Formula, Symmetry, Case, measured, Method, Result
HgLaScCd, F-43m, -, -, HSE06, bulk elastic modulus 62 GPa
MgLi2SiSe4, No. 31, -, -, HSE06, mean atomic volume 23.6 Å3/atom
CrTiSi3C5, No. 156, -, -, r2SCAN+SOC, largest local magnetic moment (spin contribution) 2.177 Bohr magnetons; largest orbital moment magnitude on any atom 0.016 Bohr magnetons
Cs4Cu4Te3Se, Cm, -1.5% uniaxial strain along [100], -, evGW@r2SCAN, calculated bandgap energy 2.39 eV
HfPt8 intermetallic, No. 139, -, -, SevenNet-0 (machine-learned potential), bulk elastic modulus 226 GPa
TaCo2Al intermetallic, No. 225, (001)-plane biaxial strain: -2.25%, -, r2SCAN, mass per unit volume 10.66 g/cm3; average nearest-neighbor distance 2.546 Å; minimum first-shell coordination distance d_min of Ta 2.546 Å; distance from tantalum to the furthest atom in its first coordination sphere 2.546 Å; strain component in the direction normal to (001) 2.304 %
Pb2TiNbO6, P4/mmm, "+2% biaxial strain in the (001) plane, other dimensions held", -, SCAN+rVV10, electronic density of states near the Fermi level (within about 0.2 eV) 0.273 states/eV per atom; elastic strain energy 13.66 meV/atom; mean in-plane normal stress in the tension-positive convention 8.280 GPa
InGa3AlN5, R3m, -, -, PET-OMAD-S (machine-learned potential), lowest ω_opt(Γ) (< 0 if imaginary) 68.70 cm-1; mean phonon thermal conductivity κ_ph at a temperature of 300 K 61.68 W/(m·K); κ_L perpendicular to c at 300 K 76.03 W/(m·K); average lattice thermal conductivity of the isotopically pure crystal at 300 K 65.93 W/(m·K)
yttrium molybdenum oxide (Y2MoO6), No. 121, -, -, TM, ΔE_f -2.96 eV/atom
Ba2InTaO6, Fm-3m, -, a = 8.296 Å, r2SCAN, mass per unit volume 7.728 g/cm3; average nearest-neighbor distance 2.197 Å; lattice constant a 8.305 Å; mean distance d_avg of the 6 nearest atoms from the In site 2.163 Å
Au2AgSn intermetallic, No. 119, -, -, PBEsol, Debye temperature Θ_D from the average sound velocity 147.7 K
Ga3AlAs3Sb, R3m, -, -, PET-OMat-S (machine-learned potential), ΔE_f -0.29 eV/atom